ZrSiS (P4/nmm): theory against experiment

Bulk modulus. Calculations give 149.1 GPa with LDA, 128 GPa with optB88-vdW, 140 GPa with PBE+D3, 142 GPa with PBE0, 135 GPa with PBEsol, Reuss's bound at 300 K, on the crystal relaxed again in that, 138 GPa with OFR2, 137 GPa with r²SCAN+D4, 141 GPa with HSE06, 103 GPa with vdW-DF2, 133 GPa with r²SCAN, 141 GPa with PBEsol, 145 GPa with revPBE+D3, 126 GPa with r²SCAN, Reuss's bound at 300 K and 130.6 GPa with PET-OMAD-S (machine-learned potential). In the lab it is 141 GPa (tetragonal PbFCl-type, high-pressure synchrotron XRD).

Resistivity at 300 K. Calculations give 19.18 μΩ cm with r²SCAN. In the lab it is 15 μΩ cm (tetragonal layered, single crystal, in the basal plane, 300 K, electrical transport).

Band gap. Calculations give 0.00 eV with vdW-DF, 0.00 eV with rSCAN, 0.00 eV with HSE06, 0.00 eV with mBJ, 0.00 eV with optB88-vdW, 0.00 eV with MS2, 0.00 eV with WC, 0.00 eV with PBE, 0.00 eV with r²SCAN, 0.00 eV with LDA, 0.00 eV with PW91, 0.00 eV with BLYP, 0.00 eV with LAK and 0.00 eV with PBEsol. Experiment gives 0 eV (tetragonal layered, metallic, no gap).